Formula & Space group & Case & Functional & Remark & Result & experiment \\
\hline
NbW4 & Fmmm & - & MACE-MPA-0 (machine-learned potential) & - & lowest optical phonon at the zone centre (negative if imaginary) 71.40 cm⁻¹ & - \\
CoCu & P63/mmc & (10-10) slab, 6.4 Å thick & MEAM (force field) & - & surface energy 1.56 J/m2 & - \\
GeC2O6 & C222 & - & PBE & - & volume 10.7 Å³/atom & - \\
scandium & - & slab model of the (111) surface, approximately 8 Å thick, with Zr on the outermost Sc sites & MS2 & - & density of states within about 0.2 eV of the Fermi level 2.468 states/eV per atom & - \\
ScBiO3 & R3c & point defect La_Sc, sublattice concentration 1/6 & r²SCAN & - & lattice constant a 5.847 Å; lattice constant c 14.62 Å; mean distance from the doped site to its 6 nearest neighbours 2.386 Å; change in volume per atom 4.517 % & - \\
tungsten disulfide & P63/mmc & two-dimensional crystal, 1-layer-thick film & MS2 & - & ionization potential 5.84 eV & WS2 (R3m): ionisation energy 5.74 eV (film, 1 layer) \\
LuGaO3 & R3c & - & MACE-MPA-0 (machine-learned potential) & - & volume 11.6 Å³/atom & - \\
Ti2NbMoSi8 & C222 & - & PBEsol & - & density of states within about 0.4 eV of the Fermi level 0.348 states/eV per atom & - \\
NiFe & - & slab model of the (110) surface, t_film ≈ 9 Å, surface ∥ parent {100}_cubic, outermost Fe → Ru & PBE & - & density of states within about 0.2 eV of the Fermi level 1.068 states/eV per atom; spin polarisation near the Fermi level -23.30 %; largest spin moment on one atom 2.722 μB & - \\
mattagamite (cobalt ditelluride) & - & (001) slab, 9.8 Å thick & PBEsol & doubtful: it includes the strain energy of another functional's geometry & surface energy 0.68 J/m2 & - \\
fcc lanthanum & Fm-3m & - & r²SCAN & - & density of states within about 0.4 eV of the Fermi level 1.605 states/eV per atom & - \\
BaScGeH & P-6m2 & La substituting for Ba, 1 in 8 & revPBE & doubtful: it includes the strain energy of another functional's geometry & substitution energy -0.10 eV & - \\
chalcopyrite copper gallium diselenide & - & point defect Sn_Ga, sublattice concentration 1/8 & PBEsol+D3(BJ) & doubtful: it includes the strain energy of another functional's geometry & substitution energy 1.34 eV & - \\
WMo3S4Se4 & P3m1 & point defect Ta_Mo (site 1 of 3), sublattice concentration 1/9 & PBE+D3(BJ) & - & lattice constant a 3.224 Å; lattice constant c 24.80 Å; mean distance from the doped site to its 6 nearest neighbours 2.554 Å; change in volume per atom 0.462 % & - \\
NiPdPt4Ge3 & Pm & - & PBE & - & density 13.96 g/cm³; mean distance to the nearest neighbour 2.499 Å; lattice constant a 6.695 Å; lattice constant b 3.537 Å; lattice constant c 6.714 Å; β of the conventional cell 119.5 ° & - \\
HfTiSi2 & Pmc21 & - & PBE & - & density of states within about 0.4 eV of the Fermi level 0.342 states/eV per atom & - \\